Computed values

Q: What does PBEsol give for In2B4P3Sb3 in P3m1 (remark: without LO-TO splitting)?
A: The highest-frequency Γ mode without LO–TO splitting is 723 cm-1.

Task: estimate the PET-OMat-S (machine-learned potential) result for Pb2Si3C4Ge in R3m (at 6 GPa) (remark: without LO-TO splitting).
Answer: highest-frequency Γ mode without LO–TO splitting 869 cm-1

Q: What does PBEsol give for BaSbO3 in R-3 (-2.25% biaxial strain in the (11-20) plane) (remark: without LO-TO splitting)?
A: The highest-frequency Γ mode without LO–TO splitting is 589 cm-1.
Experiment gives unstrained BaSbO3 (breathing-distorted cubic perovskite, Fm-3m) a highest zone-centre phonon of 672 cm⁻¹ (powder, Raman scattering).

Task: estimate the PBEsol result for Pb4SSe2Te in P4/mmm ((001) biaxial strain, ε = -1%) (remark: without LO-TO splitting).
Answer: highest-frequency Γ mode without LO–TO splitting 179 cm-1

Q: What does PET-MAD-S 1.6 (machine-learned potential) give for Pb3Sn2Se4Te in R3m (under +6.75% shear between [0001] and [1-100]) (remark: without LO-TO splitting)?
A: The highest-frequency Γ mode without LO–TO splitting is 171 cm-1.

Q: What does LDA give for Cu2CdSiSe2Te2 in Fmm2 (remark: without LO-TO splitting)?
A: The highest-frequency Γ mode without LO–TO splitting is 379 cm-1.

Task: estimate the PBEsol result for Ni2CuGa4 in I4/mmm (remark: without LO-TO splitting).
Answer: highest-frequency Γ mode without LO–TO splitting 267 cm-1

Task: estimate the r2SCAN result for GaAlNP in P3m1 (remark: without LO-TO splitting).
Answer: highest-frequency Γ mode without LO–TO splitting 680 cm-1

Q: What does WC give for rock-salt YN in Fm-3m (remark: without LO-TO splitting)?
A: The highest-frequency Γ mode without LO–TO splitting is 186 cm-1.

Task: estimate the rev-vdW-DF2 result for BN in Fmm2 ((010) biaxial strain, ε = +1%) (remark: without LO-TO splitting).
Answer: highest-frequency Γ mode without LO–TO splitting 1287 cm-1
As measured, unstrained BN (hexagonal, P63/mmc) has a highest zone-centre phonon of 1370 cm⁻¹ (Lorentz oscillator parameters from literature infrared data).

Task: estimate the HSE06 result for CrRh in Pmma (remark: without LO-TO splitting).
Answer: highest-frequency Γ mode without LO–TO splitting 269 cm-1

Task: estimate the PET-OMat-S (machine-learned potential) result for Al3N2P in P31m (remark: without LO-TO splitting).
Answer: highest-frequency Γ mode without LO–TO splitting 706 cm-1

Q: What does r2SCAN give for KInS3 in Cmc21 (remark: without LO-TO splitting)?
A: The highest-frequency Γ mode without LO–TO splitting is 458 cm-1.

Task: estimate the r2SCAN result for Cs2N3I in P4/mbm (remark: without LO-TO splitting).
Answer: highest-frequency Γ mode without LO–TO splitting 2170 cm-1

Q: What does HSE06 give for Ba2SrAs2 in P-3m1 (+1.5% biaxial strain in the (0001) plane, other dimensions held) (remark: without LO-TO splitting)?
A: The highest-frequency Γ mode without LO–TO splitting is 134 cm-1.

Task: estimate the HSE06+D3(BJ) result for 1T-TiTe2 in P-3m1 (at the lattice parameters of TaTe2) (remark: without LO-TO splitting).
Answer: highest-frequency Γ mode without LO–TO splitting 307 cm-1